Simulation summary

HSE06+D3 predicts that TmLuO₃ in R3̄ (remark: 4f levels left out) has a computed least direct gap of 6.09 eV.

DFT-HSE06 predicts that MgCrVF₆ in Pmn2₁ has a computed least direct gap of 3.42 eV.

DFT-HSE06 predicts that Be₂GeO₄ in I4̄ has a computed least direct gap of 6.18 eV.

HSEsol predicts that BaZn₃O₄ in Cmc2₁ has a computed least direct gap of 3.35 eV, a density of 6.28 g/cm³ and an energy above competing phases of 36 meV/atom.

DFT-r2SCAN predicts that KIrTe₂ in R3̄m has a computed least direct gap of 1.26 eV and a computed band gap with spin-orbit coupling of 0.92 eV.

DFT-HSE06 predicts that Bi₂Nb₃Te₅ in I4̄3m has a computed least direct gap of 1.04 eV.

DFT-HSE06 predicts that K₃Sb₇O₉S₃ in P6₃ has a computed least direct gap of 2.67 eV. Measurements on it find an optical gap of 2.29 eV (cetineite, single crystal, 298 K, optical absorption threshold).

DFT-HSE06 predicts that Li6Zn2In4Ga8Se12S5 in P-3m1 has a computed least direct gap of 1.33 eV and a computed band gap with spin-orbit coupling of 1.31 eV.

HSEsol gives Cr2Ti2O7 in P-1 a computed least direct gap of 3.47 eV, a density of 4.75 g/cm³ and an energy above competing phases of 21 meV/atom.

DFT-HSE06 gives MgO₂ in Pa3̄ a computed least direct gap of 6.69 eV, a density of 3.31 g/cm³ and an energy above competing phases of 143 meV/atom. Experimentally, it has a density of 3.3 g/cm³. Experimentally, MgO2 (Pa-3) has an optical gap of 4.41 eV (nanostructure, UV-Vis absorption).

PBE0 predicts that Lu2HfO5 in Cmc21 has a computed least direct gap of 6.65 eV and a density of 8.47 g/cm³.

DFT-HSE06 predicts that Cs2NaIrF6 in Fm-3m has a computed least direct gap of 4.46 eV.

DFT-HSE06 gives Ca₄SnO₅ in I4 a computed least direct gap of 3.84 eV and a computed band gap with spin-orbit coupling of 2.89 eV.

DFT-HSE06 gives Sr₂Ir₃O₈ in C2/m a computed least direct gap of 1.52 eV.

DFT-HSE06 gives LiCaN in P2₁/c a computed least direct gap of 2.61 eV.

DFT-HSE06 predicts that Cu₂CdGeTe₂S₂ in C2 has a computed least direct gap of 1.05 eV.

DFT-HSE06 gives RbWSbO6 in Ima2 a computed least direct gap of 4.64 eV.

DFT-HSE06 predicts that Zn₂AsCl in I4̄2d has a computed least direct gap of 2.42 eV.

DFT-HSE06 gives TlBiS₄ in Pcca a computed least direct gap of 1.51 eV.

DFT-HSE06 predicts that NdSe2 in P21/c (remark: 4f levels left out) has a computed least direct gap of 1.21 eV and a computed band gap with spin-orbit coupling of 0.42 eV.

DFT-HSE06 predicts that Bi₂P₃N₇ in P4̄2₁m has a computed least direct gap of 3.52 eV.

DFT-HSE06 gives MgOs₂O₆ in C2/m a computed least direct gap of 2.07 eV.

r²SCAN+rVV10 gives AgInTeSe in Cc a computed least direct gap of 0.44 eV.

DFT-HSE06 gives ZrSnF6 in R-3 a computed least direct gap of 5.38 eV and a computed band gap with spin-orbit coupling of 5.32 eV.